DFT results

C₃₂H₃₀Mn₂N₂O₁₀ [P1̄, triclinic]; r²SCAN+rVV10; V/N 9.3 A^3/atom
K₂CaVF₆ [Fm3̄m, cubic]; r²SCAN+U; V/N 15.6 A^3/atom
Y₅SbSe₅ [C2/m, monoclinic]; r²SCAN+rVV10; V/N 26.8 A^3/atom
CsKB₂Br₈ [P3̄, trigonal]; r²SCAN+rVV10; V/N 31.2 A^3/atom
Sr2Pd5Zn5 [Pmmm]; r2SCAN meta-GGA; V/N 18.3 A^3/atom
Fe₈Sn [I4/mmm, tetragonal]; r2SCAN meta-GGA; V/N 12.9 A^3/atom
Ti₅Rh₆Pd [Immm, orthorhombic]; r2SCAN meta-GGA; V/N 14.6 A^3/atom
KAgCu₂Cl₄ [I222, orthorhombic]; r²SCAN+rVV10; V/N 23.3 A^3/atom
K2CuVSe4 [Fddd]; r²SCAN+rVV10; V/N 26.7 A^3/atom; vs measured: volume = 27.39 Å³/atom (293 K, diffraction)
Sc3PbB [Pm-3m]; r2SCAN meta-GGA; V/N 20.4 A^3/atom; vs measured: volume = 19.75 Å³/atom (diffraction)
PbSe3 [P21/m]; r²SCAN+rVV10; V/N 29.5 A^3/atom
Li3PmBi2 [P-3m1]; r2SCAN meta-GGA; V/N 23.5 A^3/atom
SrMg₇Al₅ [Imm2, orthorhombic]; r2SCAN meta-GGA; V/N 21.4 A^3/atom
Sc₂ZrGa [Pmma, orthorhombic]; r2SCAN meta-GGA; V/N 21.3 A^3/atom
Ti₆IrCu [I4/mmm, tetragonal]; r2SCAN meta-GGA; V/N 15.8 A^3/atom
GaHSe [Cm, monoclinic]; r²SCAN+rVV10; V/N 21.2 A^3/atom
TaV₂Se₄S₂ [P3m1, trigonal]; r²SCAN+rVV10; V/N 20.8 A^3/atom
La₆Sb₂AsSe₃ [C2/m, monoclinic]; r²SCAN+rVV10; V/N 30.6 A^3/atom
Ca₂VN₃ [Cmc2₁, orthorhombic]; r2SCAN meta-GGA; V/N 15.0 A^3/atom; vs measured: Ca2VN3 (C2/c): volume = 14.09 Å³/atom (293 K, diffraction)
Ba2PtBi2 [C2/m]; r²SCAN+rVV10; V/N 33.7 A^3/atom
K₃ReO₅ [P3₁21, trigonal]; r2SCAN meta-GGA; V/N 17.3 A^3/atom
Y11Sn10 [I4/mmm]; r2SCAN meta-GGA; V/N 27.6 A^3/atom
VMnGa₂ [P4/mmm, tetragonal]; r2SCAN meta-GGA; V/N 13.8 A^3/atom
Na4CuTeO6 [C2/c]; r2SCAN meta-GGA; V/N 11.8 A^3/atom